Calculations on tetragonal MoMgPb₂O₆ (I4/m) (ε_biax = -1% in the (001) plane) with GLLB-SC yield a calculated minimum direct band gap of 3.184 eV.
Calculations on rhombohedral HfSi₄C₅ (R3m) with GFN1-xTB (tight binding) yield a calculated minimum direct band gap of 1.376 eV.
Calculations on trigonal InCaAs (P3m1) with PBE yield a calculated minimum direct band gap of 0.658 eV.
With PBE0, we obtain for tetragonal ordered Sn₀.₂Si₀.₈C (I-4m2) (ε_biax = -0.75% in the (001) plane) a calculated minimum direct band gap of 2.867 eV.
With HSE06@PBE, we obtain for rhombohedral WSSe (R3m) a calculated minimum direct band gap of 2.365 eV. In experiments on WSSe (alloy, P63/mmc), the optical gap is 1.77 eV (1 layer, micro-photoluminescence peak).
Calculations on tetragonal HgBr₂ (P4₂/nmc) (ε_biax = -3% in the (001) plane) with HSE06@PBE yield a calculated minimum direct band gap of 2.449 eV. Experiment gives unstrained HgBr2 (Cmc21) a band gap of 3.6 eV (diffuse reflectance).
Calculations on wurtzite GaP (P63mc) with HSE03 yield a calculated minimum direct band gap of 2.029 eV. In the lab, GaP (P63mc) shows a band gap of 2.19 eV (nanostructure, film, 10 K, photoluminescence excitation).
Calculations on an ultrathin sheet of ordered Sn₀.₅Si₀.₅SSe (in-plane ε_xx = ε_yy = -1.2%) with PBEsol (remark: doubtful: the gap is so narrow that the bands may be crossed or inverted) yield a calculated minimum direct band gap of 0.655 eV.